Calculated properties

| Compound | Space group | System | Theory | Result | measured |
|---|---|---|---|---|---|
| Sn7C | #38 | - | DFT-HSE06 | electronic density of states near the Fermi level (within about 0.2 eV) 0.223 states/eV per atom | - |
| AgY2 | #123 | in the MgY2 lattice | HSEsol+SOC | theoretical bandgap energy 0.00 eV | - |
| CaBe2N2 | #140 | - | DFT (LDA) | V/N 10.0 Å^3/atom | volume = 10.64 Å³/atom (diffraction) |
| FePd2Cu | #69 | - | vdW-DF-cx | net spin moment 0.94 μ_B/atom | - |